First-principles data

| Crystal | Space group | Case | Method | Remark | Result | experiment |
|---|---|---|---|---|---|---|
| orthorhombic Pd5Te | #65 | (010) facet, d_slab = 11.5 Å | DFT (PBEsol) | - | E_vac − E_F 4.88 eV | - |
| trigonal Al (aluminium) | #157 | substitutional Pb (Pb_Al) (site 1 of 4), 1 in every 54 substituted | MVS | doubtful | mean density of states in a window of roughly ±0.4 eV centred on E_F 0.410 states/eV per atom | - |
| tetragonal Nb2MoZn | #123 | (110) facet, d_slab = 11.5 Å | r2SCAN meta-GGA | - | surface energy per unit area 2.33 J/m2 | - |
| A15 V3Au | #223 | Lu dopant on an Au site (Lu_Au), x_Lu = 12.5% | r2SCAN+SOC | - | mean density of states in a window of roughly ±0.4 eV centred on E_F 1.278 states/eV per atom | - |
| monoclinic K2Rh2SeS3 | #8 | - | HSE06 hybrid DFT | - | theoretical energy gap 2.13 eV | - |
| rhombohedral Y8PtSe3S4 | #166 | neutral S-on-Se antisite (S_Se), 32-site supercell | r2SCAN meta-GGA | - | average outward movement of the atoms coordinating the defect site -0.071 Å; max. displacement of host atoms 0.083 Å | - |
| Sc6SiSe5 | C2/m | (010) surface, 17.2 Å film | DFT (PBEsol) | - | mean density of states in a window of roughly ±0.2 eV centred on E_F 0.560 states/eV per atom | - |
| ZrCoGa2 | Cmcm | (010) surface, 9.4 Å film | HSE06 hybrid DFT | - | theoretical energy gap 0.00 eV | - |
| trigonal Hf4ZrS5Se5 | #156 | I dopant on a S site (I_S) (site 2 of 5), 1 in every 15 substituted | r2SCAN+rVV10 | doubtful | total spin magnetic moment of the cell 0.458 μ_B; maximum local spin moment 0.090 μ_B | - |
| GdFeO3-type YVO3 | - | H dopant on an O site (H_O) (4-fold site), 1 in every 24 substituted | r2SCANh | doubtful | theoretical widest gap in the density of states around E_F 0.564 eV | undoped YVO3 (orthorhombic distorted perovskite, Pnma): band gap = 1.6 eV (single crystal, spectroscopic ellipsometry) |
| tetragonal Ta2Al | #141 | - | DFT (PBEsol) | - | volume per atom 16.8 Å^3/atom | - |
| Cs2CO3 | P21/c | - | DFT-LDA | - | theoretical widest gap in the density of states around E_F 3.175 eV; theoretical E_LUMO − E_HOMO 3.175 eV | - |
| rutile molybdenum(IV) oxide | #136 | - | PBEsol+DMFT | - | largest screened d-shell local moment in the paramagnetic phase 1.634 μ_B; largest instantaneous d-shell magnetic moment 2.123 μ_B | - |
| monoclinic Mg3Pt7 | #12 | (100) facet, d_slab = 6.9 Å | HSE06 hybrid DFT | - | theoretical energy gap 0.00 eV | - |
| tetragonal Ba2Ca2As2O | #139 | neutral As vacancy defect (Vac_As), 35-site supercell, all Δμ = 0 relative to the elemental phases | DFT (PBEsol) | - | formation energy E_f 3.62 eV | - |
| tetragonal TlInF3 | #139 | - | HSEsol | - | theoretical lowest direct band-gap energy E_dir 4.247 eV | - |